Formula; Symmetry; Case; measured; Theory; Remark; Computed VBM–CBM gap [eV]
C40 TaGe₂; -; at 10 GPa; TaGe2 (C40, P6222) at ambient pressure: band gap 0 eV (a metal, no gap); HSE12s; -; 0.00
1T-HfSe₂; P3̄m1; -1% uniaxial strain along [0001]; unstrained HfSe2 (P-3m1): band gap 1.1 eV; M11-L; -; 1.06
MgRuO₄F; C2/m; -; -; HSE06; doubtful; 1.30
SrAgBi; P6₃mc; -; -; mBEEF; doubtful: it relaxed to a cell whose proportions differ from the given one's by over 8%; 0.00